Simulation summary

Within r²SCAN, Hf<sub>3</sub>Nb<sub>2</sub>Ga<sub>3</sub> [No. 193] is found to have a mean linear thermal expansion at 300 K in the full quasi-harmonic approximation by r2SCAN of 7.6 10⁻⁶/K, a share of the positive part of the expansion at 300 K that modes with a negative Grüneisen parameter cancel, by r2SCAN of 0.00 %, a lowest thermal expansion in any direction at 300 K by r2SCAN of 6.2 10⁻⁶/K and a highest thermal expansion in any direction at 300 K by r2SCAN of 7.9 10⁻⁶/K.

PbTiO<sub>4</sub> [No. 85] was studied in r2SCAN+rVV10, where its net moment equals 0.00 μB/atom.

Within DD-RSH-CAM with spin-orbit coupling, Zn<sub>2</sub>SiS<sub>4</sub> [No. 82] is found to have a calculated band gap of 4.38 eV.

The (11-20) face of Sr<sub>3</sub>WO<sub>6</sub> [No. 148] was studied in band alignment (HSE06, as a correction to r2SCAN+rVV10) (remark: from the mean of two faces 0.7 eV apart; about 0.3 eV more on a face of like energy), where its barrier for electrons from CdTe by HSE06 at the most stable face equals 3.43 eV.

The (001) face of La<sub>4</sub>InTe<sub>3</sub> [No. 139] was studied in r2SCAN+rVV10, where its surface energy equals 0.67 J/m2.

Mn<sub>12</sub>Ge<sub>5</sub> [No. 155] was studied in r²SCAN, where its energy of formation equals -0.14 eV/atom.

Within GGA-PBEsol, Y<sub>4</sub>ZnN<sub>3</sub> [No. 194] (remark: the magnetic order is undecided) is found to have a net moment of 0.07 μB/atom.

CaSn2O3 [Pcca] was studied in r2SCAN+rVV10, where its energy of formation equals -2.06 eV/atom.

Within r²SCAN, the (110) face of CuBS<sub>2</sub> [No. 122] is found to have a surface energy of 0.36 J/m2.

Within r²SCAN, Ag32O15 [P-43m] (no spin) is found to have a calculated band gap of 0.76 eV.

Within r²SCAN, the (101) surface of ErFeIr [Imma] is found to have a work function of 3.01 eV.

Within r²SCAN, brookite TiO<sub>2</sub> is found to have a density of 4.13 g/cm³, an energy above competing phases of -147 meV/atom and a cohesive energy of 6.76 eV/atom. Experimentally, TiO2 (Pbca) has a density of 4.13 g/cm³ (brookite, specific gravity). Experimentally, TiO2 (phase not stated) has a cohesive energy of 6.59 eV per atom (atomization enthalpy at 298 K, from measured heats, thermochemical cycle).

Within r²SCAN, the (001) face of La<sub>3</sub>Cu<sub>4</sub>Sb<sub>4</sub> [No. 71] is found to have a work function of 2.61 eV.

Within r²SCAN, MoAl<sub>4</sub> [No. 8] is found to have a shear modulus of 81 GPa and a Young's modulus of 198 GPa.

Within r²SCAN, MnCo<sub>5</sub>Al<sub>4</sub> [No. 123] is found to have a density of 6.65 g/cm³, an energy above competing phases of 16 meV/atom, a cohesive energy of 4.57 eV/atom and a states at Fermi level of 0.26 per eV per atom.

Within r²SCAN, langasite-type Ba<sub>3</sub>Ga<sub>3</sub>TaSi<sub>2</sub>O<sub>14</sub> is found to have an elongation of the equilibrium shape of 1.19, a flatness of the equilibrium shape of 1, a mean surface energy of the equilibrium shape of 1.11 J/m² and a formation energy of a 5 nm particle of -2.788 eV per atom.

Zr3GeMo8O32 [C2] (no spin) was studied in r2SCANh, where its energy of formation equals -2.33 eV/atom.

ZrGa<sub>26</sub>As<sub>27</sub> [No. 216] was studied in r²SCAN, where its volume equals 23.0 Å³/atom.

Ba7YbCu16O16 [I-42m] was studied in r2SCANh, where its energy of formation equals -1.52 eV/atom.

Within r²SCAN, Bi<sub>2</sub>CuO<sub>4</sub> [No. 130] is found to have a bulk modulus of 61 GPa.

Within r²SCAN, the (100) face of HfGeO<sub>4</sub> [No. 141] is found to have a surface energy of 1.03 J/m2.

The (101) face of L10 FeNi [No. 123] was studied in r²SCAN (remark: on (101), next to Fe and Ni), where its energy of H2's fragments side by side in r2SCAN equals -1.24 eV.

Within r2SCAN+rVV10, ThFe2SiC [Cmcm] is found to have an energy of formation of -0.44 eV/atom.

Within HSE, LiMgSb [No. 186] is found to have a calculated least direct gap of 2.06 eV and a calculated band gap with spin-orbit coupling of 1.44 eV.

Within r²SCAN, P in an interstitial position (P<sub>i</sub>) in Zr<sub>3</sub>C<sub>2</sub> [No. 166] is found to have a volume that one added P atom takes up of 18.4 Å³ and a change of the cell's net moment with one P atom added of 0.00 μB.

The (110) face of LaYO<sub>3</sub> [No. 73] was studied in r²SCAN, where its surface energy equals 1.05 J/m2.

NiRh<sub>2</sub>F<sub>9</sub> [No. 150] was studied in r²SCAN, where its volume equals 12.4 Å³/atom.

The (115) surface of Pt15AlSn4 [P4/mmm] was studied in r²SCAN (remark: on (115), nearest to Al and Pt), where its barrier to splitting adsorbed H2O in r2SCAN equals 0.50 eV, its transition-state energy for splitting H2O in r2SCAN equals -0.14 eV and its energy of H2O's fragments side by side in r2SCAN equals -0.85 eV.

CdAlCl<sub>4</sub> [No. 2] was studied in r2SCAN+rVV10, where its energy of formation equals -1.58 eV/atom.

BeGeAs<sub>2</sub> [No. 122] was studied in HSE06+D3, where its calculated band gap equals 1.21 eV.

perovskite CaSnO<sub>3</sub> was studied in HSE, where its volume equals 12.3 Å³/atom. In experiments on it, the volume is 12.42 Å³/atom (diffraction).

Within r2SCAN+rVV10, Ag in an interstitial position (Ag<sub>i</sub>) in ordered Hg<sub>0.75</sub>Cd<sub>0.25</sub>Te [No. 215] is found to have a binding energy of one added Ag atom of -1.19 eV, a volume that one added Ag atom takes up of 7.0 Å³ and a change of the cell's net moment with one Ag atom added of 0.00 μB.